Simulation summary

We ran DFT (r2SCAN) on HfNbO4 (#14) and found that its volume is 11.3 Å³ per atom.
When BiTaMo2O11 (R3) is calculated with r2SCAN+rVV10, the volume is 15.3 Å³ per atom.
When YBiSeS2 (#160) is calculated with rev-vdW-DF2, the volume is 26.3 Å³ per atom.
We ran DFT (r2SCAN) on ZnNi2In2Rh2SnO12 (#146) and found that its volume is 11.0 Å³ per atom.
When Sr3BiN (Pm-3m) is calculated with DFT (r2SCAN), the volume is 28.5 Å³ per atom.
We ran DFT (r2SCAN) on Pb2Pd2O7 (#227) and found that its volume is 12.5 Å³ per atom.
We ran DFT (r2SCAN) on EuOs2P2 (#139) and found that its volume is 17.6 Å³ per atom.
When CsCl-type TaMo is calculated with DFT (r2SCAN), the volume is 16.6 Å³ per atom.
We ran hybrid DFT (HSE06) on ZnCr2O5 (#63) and found that its volume is 10.7 Å³ per atom.
When Cs3Cu6Ti2ReTe4Se8 (#1) is calculated with r2SCANh, the volume is 31.9 Å³ per atom.
We ran r2SCAN+rVV10 on VGa2Al (#119) and found that its volume is 14.2 Å³ per atom.
We ran DFT (r2SCAN) on Ti3VPt4Si4 (#215) and found that its volume is 16.7 Å³ per atom.
Measurements on MoTe2 (P63/mmc) find a volume of 24.96 Å³/atom (diffraction). We ran r2SCAN+D4 on MoTe2 (#155) and found that its volume is 27.2 Å³ per atom.
We ran DFT (r2SCAN) on CsSc10Te12 (#10) and found that its volume is 30.3 Å³ per atom.
When Na6CrO4(O2)2 (#157) is calculated with DFT (r2SCAN), the volume is 12.7 Å³ per atom.
When Tl6SiCS7 (#146) is calculated with r2SCAN+rVV10, the volume is 26.9 Å³ per atom.
We ran DFT (r2SCAN) on Sc3Zr2PbB8Bi (P3m1) and found that its volume is 13.5 Å³ per atom.
When Li5MgNbP4 (#59) is calculated with DFT (r2SCAN), the volume is 18.5 Å³ per atom.
When Th2(CN2)N2 (#164) is calculated with hybrid DFT (HSE06), the volume is 16.3 Å³ per atom.
We ran DFT (r2SCAN) on Hf10C6As5 (#187) and found that its volume is 15.5 Å³ per atom.
We ran DFT (r2SCAN) on ScH2Br (#11) and found that its volume is 17.1 Å³ per atom.
We ran r2SCAN+U on PdTi11O24 (P2) and found that its volume is 10.3 Å³ per atom.
We ran DFT (r2SCAN) on CeTh3O8 (#12) and found that its volume is 14.3 Å³ per atom.
When Ba3O(TeO3)2 (P-1) is calculated with DFT (r2SCAN), the volume is 21.1 Å³ per atom.